Computed values

ferroelectric sodium nitrite was studied in hybrid DFT (HSE06), where its a-axis lattice constant equals 3.595 Å, its cell length b equals 5.401 Å and its c-axis length equals 5.567 Å. As measured, NaNO2 (Imm2) has a = 3.642, b = 5.375, c = 5.653 Å (diffraction, on the paper's own axes).

Within DFT (PBE), TeI4 in I41/amd is found to have an a-axis lattice constant of 18.260 Å and a c-axis length of 12.274 Å. Measurements on TeI4 (I41/amd) find a = 16.12, c = 11.2 Å (tetragonal, X-ray diffraction).